compound  symmetry  case  theory  remark  atomic volume [Å^3/atom]  lab value
Sr3SnSe  P3m1  -  DFT-PBEsol  -  37.2  -
In2Ga3B3N8  Pm  -  DFT-r2SCAN  -  10.1  -
InGaAlSb3  P3m1  -1.2% isotropic strain within the (0001) plane  DFT-PBEsol  -  30.1  -
CsNaNiF6  F-43m  -  DFT-PBEsol  -  16.7  -
Ag3PTe4  I-42m  -  DFT-r2SCAN  -  30.5  -
SnGeSi2O8  Imm2  -  rigid-ion Morse (force field)  -  9.5  -
Sn2Pb3Ge5  I-4m2  -  PET-OMat-S (machine-learned potential)  -  32.1  -
MnPt5Ni6  P4/mmm  +2% biaxial strain in the (001) plane  PET-OMat-S (machine-learned potential)  -  13.3  -
CuInSe2  R3m  -1.5% biaxial strain in the (10-10) plane  DFT-PBE  -  25.0  unstrained CuInSe2 (I-42d): volume 24.24 Å³/atom (diffraction)
tetragonal spinel Mn3O4  -  -  DFT-PBEsol  not the ground state  11.1  volume 11.22 Å³/atom (diffraction)
fcc Pt  -  -  LAK  -  16.1  volume 15.09 Å³/atom (diffraction)
Hf2ZrO6  Immm  at 3 GPa  PET-OMAD-S (machine-learned potential)  -  10.5  -
Ti2IrNiSi2  P21/m  +0.75% [001] uniaxial strain  PET-OMat-S (machine-learned potential)  -  14.0  -
ordered Mg0.5Zn0.5O  R-3m  -  optB88-vdW  -  9.8  -
trigonal Te  -  -  DFT-r2SCAN  -  36.2  volume 33.99 Å³/atom (diffraction)
Mo3Mn3IrPd  Pm  -  DFT (LDA)  -  13.1  -
ordered Ta1.5Nb0.5O5  Amm2  -  CHGNet 0.3.0 (machine-learned potential)  -  18.0  -
CoNb3S6  P6322  -3% isotropic strain within the (0001) plane  SevenNet-0 (machine-learned potential)  -  16.3  -
Sn2ScTaO6  P4/mmm  -  DFT-PBE  -  13.6  -
B1 InSb  -  -  DFT-PBEsol  -  27.2  InSb (F-43m): volume 33.98 Å³/atom (diffraction)
Mg2Cd3Hg3O8  Pm  -  DFT-PBEsol  -  15.3  -
IrPt3  P4/mmm  -  rev-vdW-DF2  -  15.2  -
Cs4SnPCl3  P-6m2  -  DFT-PBE  -  48.3  -
ordered Ge0.2Si0.8  C2/m  +1% [010] uniaxial strain  SevenNet-l3i5 (machine-learned potential)  -  21.1  -